First-principles data

- SeICl (P1): evGW0@r²SCAN calculated smallest direct gap 2.599 eV
- BaLa2SnO6 (R3): LDA calculated smallest direct gap 3.509 eV
- Ge (P43212): HSE06 calculated smallest direct gap 0.964 eV
- Ca4BiSe2I (I4/mmm): TPSSh calculated smallest direct gap 1.685 eV
- MgZn3Se3Te (P3m1), -0.5% biaxial strain in the (11-20) plane: DD-r²SCANH calculated smallest direct gap 1.958 eV
- Sn2Mg2S3Se (Pmm2): HSE06 calculated smallest direct gap 0.813 eV
- Cd3Zn3S2Te4 (Cm): LC-ωPBE calculated smallest direct gap 5.924 eV
- ordered K0.25Rb0.75ClF (Amm2): PBEsol calculated smallest direct gap 3.007 eV
- AlBN2 (P-4m2), under 5 GPa: DD-RSH-CAM calculated smallest direct gap 5.270 eV
- Ga3AlB3N7 (R3m), under 8 GPa: HSE06 calculated smallest direct gap 4.884 eV
- orthorhombic perovskite BiInO3 (Pna21), +0.5% equibiaxial strain in (010): r²SCAN0 calculated smallest direct gap 5.404 eV
- ordered Zn1.5Hg0.5WO4 (P1), uniaxial ε_[001] = +2.4%, ε⊥ = 0: LC-ωPBE calculated smallest direct gap 6.654 eV
- ordered Mg0.5Cd0.25Zn0.25O (R-3m): HSE06 calculated smallest direct gap 3.415 eV
- K2AsF5 (I4mm): HSE06 calculated smallest direct gap 6.696 eV
- CuAgB2S2Se2 (C2), +0.8% biaxial strain in the (010) plane: LDA calculated smallest direct gap 1.741 eV
- Lu2BiAsO8 (C2), -2.4% biaxial strain in the (001) plane: HSE06 calculated smallest direct gap 3.272 eV
- Li2NbSbO6 (R-3), at the lattice parameters of Li2NbBiO6: HSE06 calculated smallest direct gap 4.600 eV
- rock-salt CdS (Fm-3m), +0.5% uniaxial strain along [111]: HSE06 calculated smallest direct gap 2.555 eV; vs measured: unstrained CdS (P63mc): band gap 2.5 eV (298 K)
- CuGaCl4 (I-4), +1% equibiaxial strain in (001): DD-r²SCANH calculated smallest direct gap 5.648 eV
- chalcopyrite CuBS2, ε_[001] = +3%, uniaxial: HSE06 calculated smallest direct gap 3.021 eV; vs measured: unstrained CuBS2 (I-42d): band gap 3.61 eV (powder, UV-Vis diffuse reflectance)
- ilmenite-type ZnTiO3 (R-3): HSE06 calculated smallest direct gap 4.795 eV; vs measured: band gap 3.1 eV
- wurtzite ZnS (P63mc), uniaxial ε_[1-100] = -4.5%, ε⊥ = 0: HSE06 calculated smallest direct gap 3.476 eV; vs measured: unstrained ZnS (2H, P63mc): band gap 3.91 eV (2 K, gap at Gamma)
- In2AlAs2Sb (I-4m2): r²SCAN0 calculated smallest direct gap 1.587 eV
- PbC2O4 (C2/c): HSE06 calculated smallest direct gap 4.331 eV
- CaGeF4 (Amm2): HISS calculated smallest direct gap 6.727 eV
- BeGeN2 (I-42d): HSE03 calculated smallest direct gap 4.286 eV; vs measured: BeGeN2 (Pmc21): band gap 4.9 eV (powder, diffuse reflectance)
- AuC4N3 (Ima2): r²SCAN+rVV10 calculated smallest direct gap 3.585 eV
- wurtzite BeO, applied [1-100]–[11-20] shear of +2.25%: PBE0-1/3 calculated smallest direct gap 11.20 eV; vs measured: unstrained BeO (wurtzite, P63mc): band gap 10.6 eV
- CaGeO3 perovskite (Pnma), ε_[001] = +0.5%, uniaxial: HISS calculated smallest direct gap 4.867 eV
- NaAg4Cl5 (I4/mmm), ε_[001] = +0.75%, uniaxial: HISS+SOC calculated smallest direct gap 4.651 eV, energy relative to the unstrained cell 0.146 meV/atom, uniaxial stress, positive in tension 0.278 GPa
- GaAl3N3P (Cm), +1.5% biaxial strain in the (010) plane: HISS (remark: doubtful) calculated smallest direct gap 0.907 eV
- ordered Mg0.5Cd0.5SnP2 (I-4): CAM-B3LYP calculated smallest direct gap 4.085 eV